formula	space group	case	theory	result	expt.
NbSn$_3$SSe$_7$	P3m1, no. 156	-	r2SCAN+D3(BJ)	ΔH$_f$ -0.56 eV per atom	-
Ba$_2$PdS	Fd$\bar{3}$m, no. 227	-	PET-OMat-S (machine-learned potential)	Voigt–Reuss–Hill shear modulus 17.48 GPa; modulus of elasticity (Hill average) 44.70 GPa; highest zone-center phonon frequency of the computed cell 188.1 1/cm; ΔE vs. R$\bar{3}$m order 1.123 meV/atom; ν (Hill average) 0.279; polycrystalline P-wave velocity 3.396 km s⁻¹	-
BaMg$_2$Si$_2$O$_7$	C2/c, no. 15	under biaxial strain of +4.5% in the (001) plane	PBEsol	atomic volume 13.9 Å³ per atom	unstrained BaMg2Si2O7 (C2/c): volume = 13.19 Å³/atom (diffraction)
Cu4In4Se7S	Imm2	-1.2% uniaxial strain along [010]	PET-OMAD-S (machine-learned potential)	atomic volume 23.6 Å³ per atom	-
NiAgPd$_2$In$_2$	P3m1, no. 156	under biaxial strain of -2% in the (11$\bar{2}$0) plane	HISS	average DOS within approximately ±0.2 eV of the Fermi level 0.298 states/eV per atom; energy relative to the unstrained structure 8.428 meV/atom; mean in-plane stress σ$_∥$ (positive = tensile) -4.887 GPa	-
CsKSn$_2$As$_2$	P3m1, no. 156	-	PBEsol	reciprocal of the direction-averaged inverse hole effective mass 0.265 mₑ; Voigt–Reuss–Hill shear modulus 16.22 GPa; modulus of elasticity (Hill average) 40.56 GPa; elastic stiffness coefficient c$_{11}$ 51.18 GPa; elastic stiffness coefficient c$_{12}$ 18.05 GPa	-
C6N6O3	P21	at 2 GPa	r2SCAN+D3(BJ)	lattice parameter a 5.464 Å; unit-cell parameter b 7.498 Å; unit-cell edge length c 8.714 Å; mass density 1.986 g/cm3; avg. NN distance r$_{NN}$ 1.255 Å; shortest center-to-vertex distance in the N coordination polyhedron 1.151 Å	C6N6O3 (P21): a = 6.093, b = 7.504, c = 9.297 Å (293 K, on the paper's own axes)
Co$_3$Ga$_2$Al	P4/mmm, no. 123	-	WC	average DOS within approximately ±0.4 eV of the Fermi level 0.590 states/eV per atom	-
TaPtSi	Pnma, no. 62	-	vdW-DF-cx	ΔH$_f$ -0.72 eV per atom	-
SiSe2	P-3m1	-1% uniaxial strain along [11-20]	SCAN0	calculated E$_g$^dir 2.845 eV	-
La$_5$As$_4$Sb	R$\bar{3}$m, no. 166	-	HSE06	calculated band gap 0.00 eV	-
C$_{16}$H$_{10}$ZnN$_4$S$_4$	C2, no. 5	-	rVV10	mass density 1.794 g/cm3; avg. NN distance r$_{NN}$ 1.265 Å; lattice parameter a 22.83 Å; unit-cell parameter b 4.864 Å; unit-cell edge length c 7.951 Å; lattice angle β of the conventional cell 108.7 degrees	-